Crystal	Space group	System	Theory	Remark	Result	measured
orthorhombic GaTb3O6	No. 36	-	r2SCAN	-	lattice thermal conductivity along a at 300 K by the Boltzmann equation in r2SCAN 5.43 W/(m K); lattice thermal conductivity along b at 300 K by the Boltzmann equation in r2SCAN 4.67 W/(m K); lattice thermal conductivity along c at 300 K by the Boltzmann equation in r2SCAN 7.21 W/(m K); free path beyond which half of the heat is carried at 300 K by the Boltzmann equation in r2SCAN 70.4 nm; mean lattice thermal conductivity with one isotope of each element at 300 K by the Boltzmann equation in r2SCAN 5.77 W/(m K); share of the heat-carrying phonons' scattering that is by four-phonon collisions at 300 K by the Boltzmann equation in r2SCAN 5.0 %	-
orthorhombic Bi2In5Te	No. 42	-	r2SCAN	-	density 7.82 g/cm³; energy above competing phases 78 meV/atom; states at Fermi level 0.42 per eV per atom	-
monoclinic Mo2W5V4	No. 12	-	r2SCAN	-	volume 14.9 Å³ per atom	-
calcite-type scandium borate	-	-	Boltzmann equation in r2SCAN	-	share of the lattice thermal conductivity that is tunnelling between modes at 300 K by the Boltzmann equation in r2SCAN 2.30 %; ratio of the best direction's lattice thermal conductivity to the worst's at 300 K by the Boltzmann equation in r2SCAN 1.07; lattice thermal conductivity in r2SCAN at 300 K in the worst direction 17.16 W/(m K); mean width of the phonons, as a share of their frequency, at 300 K by the Boltzmann equation in r2SCAN 1.09 %; mean lattice thermal conductivity at 300 K by the Boltzmann equation in r2SCAN 17.94 W/(m K)	thermal conductivity 23 W/(m K) (along c, 300 K, absolute steady-state longitudinal heat flow)
tetragonal Sc5BSe4	No. 87	-	r2SCAN+rVV10	-	formation energy -1.65 eV per atom	-
FeCr2O4	I41/amd	-	r2SCAN+U	-	formation energy -2.17 eV per atom	FeCr2O4 (Fd-3m): formation enthalpy -1450 kJ/mol, or -2.14 eV/atom (298 K, thermochemical tables)
tetragonal PdV	No. 123	-	r2SCAN	-	formation energy -0.22 eV per atom	-
tetragonal ScCuBa2O4	No. 123	-	perturbation theory (r2SCAN+U)	-	electronic permittivity, as AMSET was given it 4.3	-
tetragonal TiLiO2	No. 141	-	r2SCAN+rVV10	-	density 4.22 g/cm³; energy above competing phases -21 meV/atom; cohesive energy 5.98 eV/atom; states at Fermi level 0.25 per eV per atom	TiLiO2 (Fm-3m): density 3.8 g/cm³ (powder, cubic, disordered Li and Ti)
monoclinic AlCuTeSe	No. 9	-	r2SCAN+rVV10	-	formation energy -0.55 eV per atom	-
chalcopyrite zinc tin phosphide	-	-	r2SCAN	-	change of the gap with temperature near 300 K at a fixed lattice, with r2SCAN's phonons -0.288 meV/K	-
rhombohedral PrGeO	No. 166	-	HSE06	4f levels left out	calculated band gap 1.21 eV	-
orthorhombic In2AuDy	No. 63	-	linear response in r2SCAN	-	electron-phonon coupling λ 0.45	-
trigonal Al2K2Sb2O7	No. 164	-	r2SCAN0	-	electronic permittivity 2.84; lowest optical vibration at Γ 50 cm⁻¹; highest vibration at Γ, with the longitudinal shift 1046 cm⁻¹	-
orthorhombic FeMnO3	No. 73	gap: own, wavelength: 614, thickness: 200	r2SCAN+U	-	calculated height of the onset of absorption above the band gap 0.34 eV; calculated Kane energy of the transition across the least direct gap 0.01 eV; refractive index at 614 nm 2.88; birefringence at 614 nm 0.054	-
trigonal Ti6N	No. 162	-	r2SCAN, with independent particles	-	film's extinction coefficient k at 193 nm 2.03; film's refractive index n at 193 nm 1.26	-
orthorhombic SnIrLa3	No. 62	(103) face	r2SCAN	-	work function 2.56 eV	-
monoclinic V3AlO9	No. 15	-	r2SCAN	-	electronic permittivity by r2SCAN 3.71	-
geikielite (magnesium titanate)	-	-	r2SCAN	-	density 3.91 g/cm³; energy above competing phases -20 meV/atom; cohesive energy 6.22 eV/atom	density 4 g/cm³ (hexagonal, approximate)
orthorhombic ZrSiTe4	No. 36	-	HSE06	-	calculated least direct gap 0.78 eV	-
Zn3Ga2Se6	Cm	-	HSE06	-	calculated band gap 2.16 eV	-
tetragonal Ga5Co4Mn	No. 123	-	r2SCAN+DMFT at 600 K with a fixed double counting	sensitive to the assumed scattering	paramagnet's power factor at 600 K by DMFT 8.0 μW/(cm K²)	-
orthorhombic magnesium tin nitride	No. 33	temperature: 300, mass of: Mg, mass: 65.4	Boltzmann equation in r2SCAN, with Mg's mass set to 65.4	-	share of the lattice thermal conductivity that is tunnelling between modes at 300 K by the Boltzmann equation in r2SCAN, with one element's mass changed 0.39 %; share of the heat-carrying phonons' scattering that is by four-phonon collisions at 300 K by the Boltzmann equation in r2SCAN, with one element's mass changed 3.4 %; free path beyond which half of the heat is carried at 300 K by the Boltzmann equation in r2SCAN, with one element's mass changed 230.6 nm; lattice thermal conductivity along a at 300 K by the Boltzmann equation in r2SCAN, with one element's mass changed 48.95 W/(m K); lattice thermal conductivity along b at 300 K by the Boltzmann equation in r2SCAN, with one element's mass changed 45.90 W/(m K); lattice thermal conductivity along c at 300 K by the Boltzmann equation in r2SCAN, with one element's mass changed 54.61 W/(m K)	-
Mn2Te3O8	C2/c	-	derived from displacements and Berry phases for the dielectric response (r2SCAN+U)	-	lowest polar vibration 76 cm⁻¹	-
rhombohedral In4CdAs4Se	No. 160	(11-20) face	r2SCAN+rVV10	-	surface energy 0.65 J/m²	-
tetragonal Mo2PrSi2C	No. 123	-	r2SCAN+rVV10, from the optical spectrum	-	plasma energy of the free electrons 3.92 eV	-
Ho2O2(CN2)	P-3m1	-	HSE06	4f levels left out	calculated band gap 5.20 eV	-
trigonal Ca2RaO3	No. 164	-	r2SCAN	-	density 5.89 g/cm³; energy above competing phases 131 meV/atom; cohesive energy 5.22 eV/atom	-
tetragonal Hf3Te2	No. 139	-	the Boltzmann equation for a metal (r2SCAN, scaled by Ziman's formula, with PBEsol's spin-orbit correction)	-	phonon-limited resistivity at 77 K by Ziman's formula in r2SCAN, with any correction for spin-orbit coupling 13.87 μΩ cm	-
tetragonal InNi2Sc2	No. 127	(201) face, spin polarisation off	r2SCAN+rVV10	-	work function 3.87 eV	-
SrGeO3	Pm-3m	(211) surface	r2SCAN	-	surface energy 1.00 J/m²	-
cubic ordered ZnTe0.75Se0.25	No. 215	(110) face	r2SCAN	-	surface energy 0.32 J/m²	-